We ran LDA on CaMnS2 (#160) (remark: not the ground state; doubtful) and found that its me* is 3.37 m₀.
We ran rev-vdW-DF2 on cubic SrTiO3 (Pm-3m) (at 10 GPa) and found that its me* is 0.53 m₀. In experiments on SrTiO3 (Pm-3m), the electron mass is 1.5 mₑ (a cyclotron mass, at a low temperature, by quantum oscillations, on electron-doped single crystals).
When K2MnS2 (#72) (-0.8% axial strain in the [100] direction) is calculated with GGA-PBEsol (remark: doubtful), the me* is 4.18 m₀.
When Cu3In2AlO6 (#12) (+2% [100] uniaxial strain, lateral dimensions fixed) is calculated with GGA-PBEsol, the me* is 0.47 m₀.